Relaxed structures from a DFT study of Cd on Si's site in HfSiO4 (I41/amd)

They can include metastable forms and reference structures, such as a clean host or a free molecule. Learned potentials proposed many of the starting structures, and made any amorphous part.

A periodic cell (CdHf16O64Si15, charge -1, net moment 1 μB), relaxed in HSE06 with forces of up to 0.15 eV/Å left:
96
Lattice="6.5812 -6.5812 5.9708 6.5812 6.5812 5.9708 -6.5812 -6.5812 5.9708" pbc="T T T"
O -1.204 -1.614 2.642
O 1.227 -1.579 2.686
Si -0.009 -1.628 3.732
Hf 3.449 1.623 3.745
O 1.436 1.323 3.837
O 3.395 -0.444 4.139
O 3.294 -2.858 4.151
O 0.001 -2.875 4.777
O -0.086 -0.487 4.881
Hf 0.011 -4.941 5.21
Si 3.294 -1.64 5.215
O 4.464 -4.99 5.581
O -4.488 -4.904 5.613
O 4.509 1.642 5.635
O -2.066 -4.931 5.658
O 2.079 -4.942 5.655
O 2.024 1.728 5.846
O 2.071 -1.627 6.273
O 4.483 -1.589 6.296
Hf 6.558 -1.619 6.611
Si -3.298 -4.946 6.701
Si 3.317 -4.942 6.717
Hf -0.01 -1.664 6.7
Hf 6.586 5.013 6.673
O 6.363 -3.567 6.77
Si 3.331 1.657 6.76
O 6.644 -6.193 6.894
O 0.037 -6.144 7.099
O 0.033 -3.734 7.103
O 6.579 0.459 7.134
O 6.593 2.877 7.143
O -3.297 -6.148 7.789
O 3.339 -6.146 7.793
O -3.38 -3.758 7.812
O 3.34 -3.718 7.772
O 3.344 0.435 7.818
O 3.382 2.869 7.827
Hf -3.293 -8.232 8.204
Hf 3.316 -8.208 8.201
Si 0.087 -4.941 8.181
Hf 3.3 -1.652 8.201
Si 6.576 1.666 8.21
Cd 6.989 -4.662 8.253
O -1.208 -8.141 8.557
O 1.232 -8.148 8.563
O -1.228 -1.727 8.592
O 1.213 -1.689 8.583
O 7.779 -1.745 8.605
O 5.357 -1.648 8.624
O -1.139 -4.932 9.244
O 1.268 -4.928 9.27
O 5.374 1.644 9.3
O 7.784 1.639 9.296
O 5.358 -4.929 9.542
Si 0.01 -8.161 9.62
Hf 3.394 -4.935 9.734
Si -0.004 -1.685 9.652
Si 6.571 -1.669 9.687
Hf 9.858 1.631 9.724
Hf 3.292 1.65 9.707
O 3.29 -9.433 10.111
O 3.296 -7.016 10.126
O 3.281 -2.853 10.111
O 9.888 -2.89 10.116
O 9.851 -0.471 10.099
O 3.276 -0.43 10.123
O 0.013 -9.409 10.593
O 0.002 -6.972 10.732
O -0.02 -0.447 10.657
O 0.007 -2.873 10.753
O 6.607 -2.865 10.784
O 6.591 -0.444 10.75
Hf -0.03 -11.51 11.162
Si 3.284 -8.23 11.189
Hf 0.048 -4.91 11.2
Si 9.878 -1.672 11.184
Si 3.288 -1.65 11.187
Hf 6.505 -4.969 11.292
O 2.061 -4.936 11.632
O 4.463 -4.944 11.74
O 4.506 -1.651 12.25
O 4.476 -8.268 12.286
O 2.07 -8.215 12.255
O 2.09 -1.669 12.272
O 8.673 -1.662 12.258
O 11.088 -1.661 12.251
Si 3.228 -4.941 12.745
Hf 6.591 -1.645 12.655
O 6.53 -3.703 13.145
O 6.541 -6.172 13.15
O 3.221 -6.166 13.798
O 3.232 -3.725 13.806
Hf 3.275 -8.234 14.172
Si 6.568 -4.933 14.193
O 5.34 -4.946 15.24
O 7.808 -4.934 15.224

A periodic cell (CdHf16O64Si15, charge -2), relaxed in HSE06:
96
Lattice="6.5812 -6.5812 5.9708 6.5812 6.5812 5.9708 -6.5812 -6.5812 5.9708" pbc="T T T"
O -1.21 -1.606 2.658
O 1.222 -1.593 2.658
Si 0.006 -1.624 3.72
Hf 3.301 1.642 3.836
O 3.299 -2.853 4.153
O 3.345 -0.442 4.15
O 0.008 -2.865 4.777
O 0 -0.468 4.854
Hf 0.005 -4.937 5.221
Si 3.301 -1.642 5.221
O -4.481 -4.935 5.608
O 4.474 -4.942 5.586
O -2.074 -4.932 5.664
O 2.077 -4.936 5.666
O 4.548 1.645 5.682
O 2.116 1.658 5.851
O 2.09 -1.644 6.289
O 4.502 -1.598 6.291
Hf 6.586 -1.64 6.607
Hf 6.587 4.968 6.627
Si -3.309 -4.937 6.727
Si 3.318 -4.937 6.722
O 6.528 -3.559 6.725
Hf 0.006 -1.658 6.686
O 6.551 -6.275 6.772
Si 3.371 1.648 6.805
O 0.004 -6.138 7.1
O 0.006 -3.733 7.103
O 6.59 0.442 7.15
O 6.59 2.862 7.15
O -3.318 -6.155 7.785
O 3.339 -6.152 7.784
O -3.337 -3.724 7.792
O 3.349 -3.72 7.783
O 3.388 0.423 7.857
O 3.394 2.87 7.86
Hf -3.302 -8.207 8.207
Hf 3.318 -8.206 8.207
Si 0.013 -4.937 8.196
Cd 6.661 -4.861 8.206
Hf 3.317 -1.663 8.206
Si 6.587 1.653 8.217
O -1.215 -8.136 8.556
O 1.232 -8.126 8.552
O -1.216 -1.729 8.565
O 1.23 -1.732 8.562
O 5.369 -1.682 8.627
O 7.8 -1.699 8.62
O -1.196 -4.934 9.264
O 1.223 -4.935 9.262
O 5.385 1.644 9.312
O 7.79 1.646 9.31
Si 0.01 -8.154 9.608
O 5.249 -4.967 9.642
Si 0.009 -1.709 9.619
O 7.964 -4.996 9.685
Si 6.587 -1.67 9.686
Hf 3.304 1.646 9.732
Hf 9.866 1.645 9.726
Hf 3.329 -4.938 9.786
O 3.289 -9.434 10.126
O 3.263 -7.021 10.121
O 3.264 -2.853 10.119
O 9.915 -2.853 10.12
O 3.291 -0.438 10.127
O 9.876 -0.441 10.12
O 0.022 -9.411 10.558
O 0.013 -0.458 10.584
O 0.006 -6.978 10.731
O 0.008 -2.886 10.738
O 6.591 -0.434 10.748
O 6.592 -2.842 10.805
Hf -0.006 -11.517 11.133
Si 3.293 -8.223 11.192
Hf 0.016 -4.927 11.192
Hf 6.589 -4.948 11.25
Si 3.292 -1.651 11.192
Si 9.882 -1.65 11.191
O 2.058 -4.936 11.645
O 4.485 -4.933 11.801
O 2.089 -8.19 12.263
O 4.502 -8.23 12.263
O 2.09 -1.676 12.265
O 4.505 -1.653 12.256
O 8.672 -1.653 12.257
O 11.084 -1.681 12.262
Hf 6.589 -1.638 12.651
Si 3.234 -4.935 12.764
O 6.587 -6.173 13.137
O 6.587 -3.698 13.137
O 3.211 -6.159 13.82
O 3.212 -3.713 13.821
Hf 3.279 -8.246 14.177
Si 6.59 -4.935 14.177
O 5.351 -4.939 15.216
O 7.826 -4.94 15.217

A periodic cell (CdHf16O64Si15), relaxed in DD-RSH-CAM with forces of up to 0.10 eV/Å left:
96
Lattice="6.5812 -6.5812 5.9708 6.5812 6.5812 5.9708 -6.5812 -6.5812 5.9708" pbc="T T T"
O -1.197 -1.6 2.631
O 1.207 -1.648 2.673
Si -0.011 -1.64 3.729
O 1.386 1.305 3.731
Hf 3.332 1.582 3.885
O 3.288 -2.889 4.166
O 3.356 -0.492 4.151
O -0.017 -2.869 4.785
O -0.107 -0.487 4.857
Hf -0.003 -4.939 5.225
Si 3.262 -1.675 5.225
O 4.449 -5.044 5.592
O -4.547 -4.957 5.696
O 2.068 -4.954 5.664
O -2.11 -4.93 5.657
O 4.543 1.625 5.705
O 2.135 1.681 5.853
O 2.047 -1.649 6.284
O 4.445 -1.581 6.299
Hf 6.519 -1.606 6.565
Si -3.305 -4.974 6.738
Si 3.297 -4.948 6.72
O 6.241 -3.551 6.719
Hf -0.027 -1.668 6.716
Hf 6.571 4.884 6.686
Si 3.372 1.65 6.825
O 6.652 -6.154 7.024
O -0.018 -6.135 7.108
O -0.019 -3.737 7.125
O 6.588 0.451 7.135
O 6.58 2.846 7.154
O -3.282 -6.177 7.794
O 3.337 -6.134 7.819
O -3.405 -3.763 7.815
O 3.289 -3.73 7.776
O 3.35 0.438 7.876
O 3.401 2.865 7.871
Hf -3.298 -8.235 8.211
Hf 3.299 -8.219 8.211
Si -0.01 -4.942 8.197
Cd 7.302 -4.217 8.21
Hf 3.284 -1.654 8.21
Si 6.576 1.635 8.224
O -1.206 -8.168 8.545
O 1.221 -8.117 8.55
O 7.755 -1.761 8.606
O -1.221 -1.676 8.624
O 1.195 -1.672 8.614
O 5.341 -1.638 8.627
O -1.193 -4.93 9.285
O 1.202 -4.938 9.266
O 5.383 1.626 9.312
O 7.781 1.625 9.295
O 5.364 -4.867 9.396
Si 0.006 -8.146 9.595
Hf 3.24 -4.947 9.735
Si 6.545 -1.661 9.683
Si -0.006 -1.648 9.689
Hf 3.288 1.637 9.745
Hf 9.851 1.619 9.704
O 3.27 -9.429 10.131
O 3.293 -7.022 10.135
O 3.271 -2.868 10.117
O 9.88 -2.881 10.132
O 3.259 -0.451 10.145
O 9.834 -0.477 10.093
O 0.037 -9.383 10.568
O -0.019 -6.976 10.716
O 6.562 -2.902 10.725
O -0.006 -0.449 10.747
O 0 -2.861 10.77
O 6.589 -0.466 10.763
Hf -0.069 -11.439 11.125
Si 3.271 -8.232 11.205
Hf 0.014 -4.924 11.195
Si 3.272 -1.665 11.195
Si 9.867 -1.666 11.186
Hf 6.66 -5.006 11.266
O 2.076 -4.937 11.621
O 4.488 -4.944 11.644
O 4.486 -1.678 12.246
O 4.46 -8.265 12.298
O 2.055 -8.219 12.259
O 2.069 -1.666 12.275
O 8.671 -1.667 12.26
O 11.077 -1.644 12.257
Hf 6.573 -1.65 12.647
Si 3.289 -4.943 12.702
O 6.586 -6.157 13.136
O 6.592 -3.718 13.117
O 3.261 -6.158 13.767
O 3.265 -3.742 13.777
Hf 3.285 -8.233 14.18
Si 6.591 -4.927 14.181
O 5.361 -4.932 15.226
O 7.8 -4.927 15.244

A periodic cell (CdHf16O64Si15, charge -2), relaxed in DD-RSH-CAM:
96
Lattice="6.5812 -6.5812 5.9708 6.5812 6.5812 5.9708 -6.5812 -6.5812 5.9708" pbc="T T T"
O -1.203 -1.607 2.661
O 1.215 -1.595 2.659
Si 0.006 -1.627 3.72
Hf 3.297 1.642 3.843
O 3.297 -2.844 4.154
O 3.338 -0.446 4.154
O 0.008 -2.858 4.777
O 0.006 -0.476 4.85
Hf 0.007 -4.936 5.221
Si 3.301 -1.642 5.221
O -4.469 -4.937 5.609
O 4.466 -4.936 5.591
O -2.078 -4.933 5.663
O 2.084 -4.935 5.666
O 4.542 1.645 5.686
O 2.126 1.652 5.856
O 2.099 -1.645 6.288
O 4.497 -1.605 6.288
Hf 6.585 -1.645 6.601
Hf 6.586 4.965 6.616
Si -3.304 -4.937 6.726
Si 3.316 -4.937 6.722
O 6.551 -3.563 6.721
Hf 0.007 -1.656 6.685
O 6.554 -6.279 6.757
Si 3.372 1.647 6.807
O 0.004 -6.131 7.102
O 0.007 -3.739 7.105
O 6.59 0.449 7.151
O 6.589 2.852 7.151
O -3.32 -6.146 7.783
O 3.337 -6.146 7.781
O -3.332 -3.728 7.786
O 3.348 -3.728 7.783
O 3.393 0.429 7.858
O 3.394 2.861 7.861
Hf -3.303 -8.206 8.206
Hf 3.318 -8.206 8.205
Si 0.012 -4.936 8.195
Cd 6.644 -4.879 8.206
Hf 3.318 -1.665 8.207
Si 6.588 1.651 8.217
O -1.208 -8.132 8.554
O 1.222 -8.127 8.551
O -1.207 -1.73 8.561
O 1.223 -1.732 8.56
O 5.378 -1.683 8.63
O 7.796 -1.693 8.625
O -1.19 -4.934 9.263
O 1.213 -4.936 9.261
O 5.393 1.645 9.311
O 7.785 1.647 9.308
Si 0.008 -8.153 9.606
Si 0.009 -1.712 9.614
O 5.245 -4.967 9.657
O 7.96 -4.974 9.69
Si 6.588 -1.666 9.687
Hf 3.306 1.644 9.733
Hf 9.868 1.645 9.729
Hf 3.326 -4.938 9.796
O 3.288 -9.427 10.129
O 3.263 -7.028 10.122
O 3.267 -2.847 10.122
O 9.914 -2.847 10.122
O 3.293 -0.447 10.128
O 9.877 -0.448 10.125
O 0.016 -9.401 10.553
O 0.013 -0.471 10.578
O 0.007 -6.984 10.728
O 0.008 -2.882 10.732
O 6.591 -0.438 10.748
O 6.588 -2.83 10.804
Hf -0.004 -11.517 11.13
Si 3.292 -8.223 11.192
Hf 0.015 -4.928 11.192
Si 3.292 -1.651 11.192
Si 9.883 -1.651 11.191
Hf 6.589 -4.946 11.253
O 2.061 -4.936 11.651
O 4.473 -4.932 11.806
O 2.096 -8.19 12.261
O 4.495 -8.228 12.259
O 2.096 -1.675 12.262
O 4.497 -1.651 12.255
O 8.678 -1.653 12.254
O 11.077 -1.681 12.261
Hf 6.588 -1.637 12.65
Si 3.231 -4.935 12.769
O 6.587 -6.163 13.136
O 6.586 -3.706 13.137
O 3.211 -6.15 13.822
O 3.211 -3.72 13.823
Hf 3.28 -8.244 14.178
Si 6.59 -4.935 14.177
O 5.36 -4.938 15.217
O 7.818 -4.939 15.217
